Q: What does PBEsol give for rhombohedral Al$_5$PAs$_4$ [R3m, rhombohedral] (biaxially strained by +1% in the (0001) plane) (remark: without LO-TO splitting)?
A: The highest zone-center phonon frequency is 430 cm-1.

Q: What does rev-vdW-DF2 give for rhombohedral Pb$_2$SSe [R-3m, rhombohedral]?
A: The formation energy is -0.62 eV/atom.

Task: estimate the WC result for B2 PdAl [Pm-3m].
Answer: density of states within about 0.2 eV of the Fermi level 0.315 states/eV per atom and mean Fermi velocity 9.931 10⁵ m/s

Task: estimate the optB88-vdW result for AlBAs2 [R3m].
Answer: elastic Debye temperature 462.9 K

Task: estimate the PET-OMAD-S (machine-learned potential) result for trigonal Hg$_3$Zn$_3$S$_3$TeSe$_2$ [P31m, trigonal].
Answer: elastic constant C44 16.08 GPa, Poisson's ratio (Hill average) 0.349, longitudinal speed of sound in a polycrystal 3.541 km/s, transverse speed of sound in a polycrystal 1.703 km/s and elastic Debye temperature 195.9 K

Q: What does PBE give for orthorhombic Sn$_2$SbVO$_6$ [Amm2, orthorhombic]?
A: The calculated smallest direct gap is 1.289 eV.

Q: What does PBE give for cubic holmium manganese arsenide (HoMn$_4$As$_{12}$) [Im-3, cubic]?
A: The volume is 17.8 Å³/atom.

Task: estimate the AM05 result for tetragonal magnesium mercury zinc oxide (Mg$_2$HgZnO$_4$) [P4mm, tetragonal] (remark: doubtful: it includes the strain energy of another functional's geometry).
Answer: formation energy -1.70 eV/atom

Task: estimate the LDA result for orthorhombic InBPAs [Pmm2, orthorhombic].
Answer: density of states within about 0.4 eV of the Fermi level 0.131 states/eV per atom and energy relative to the Pm order -2.344 meV/atom

Q: What does r2SCAN give for cubic Hf-Fe compound HfFe$_2$ [Fd-3m, cubic]?
A: The density of states within about 0.2 eV of the Fermi level is 0.469 states/eV per atom, the spin polarisation near the Fermi level is -2.69 %, the shear modulus (Hill average) is 97.40 GPa, the Young's modulus (Hill average) is 241.4 GPa, the elastic constant C11 is 262.4 GPa and the elastic constant C12 is 100.3 GPa.

Experimentally, TaAgO3 (R3c) has a volume of 12.10 Å³/atom (diffraction).
Task: estimate the PBE result for cubic perovskite TaAgO$_3$.
Answer: volume 12.5 Å³/atom

Q: What does LDA give for rhombohedral Pd-Ni compound Pd$_2$Ni$_5$ [R-3m, rhombohedral] (ferromagnetic) (remark: doubtful: it includes the strain energy of another functional's geometry)?
A: The formation energy is 0.10 eV/atom.